compound  symmetry  system  theory  elastic Debye temperature θD [K]  expt.
lithium sulfide (Li2S)  Pnma, no. 62  -  PET-OMat-S (machine-learned potential)  441.0  -
RuGa2  P4/mmm  -  r2SCAN  331.0  RuGa2 (orthorhombic TiSi2 type, Fddd): Debye temperature = 450 K (ceramic, from elastic constants, ultrasonic pulse echo)
intermetallic BaAu2  Cmmm, no. 65  -  PBEsol  146.4  -
magnesium silver zirconium selenide (MgAg2ZrSe4)  I-4, no. 82  in the unit cell of MgAg2TiSe4  HSE12s  144.0  -
PbGeSi4N8  I-4, no. 82  -  BEEF-vdW  657.0  -
intermetallic Au8Zn2Al  C2/m, no. 12  -  PBEsol  170.3  -
LiCoC2O6  R-3, no. 148  -  PBEsol  652.5  -
ordered Mg0.5Zn0.5Se  P4/mmm, no. 123  -  PBEsol  339.2  -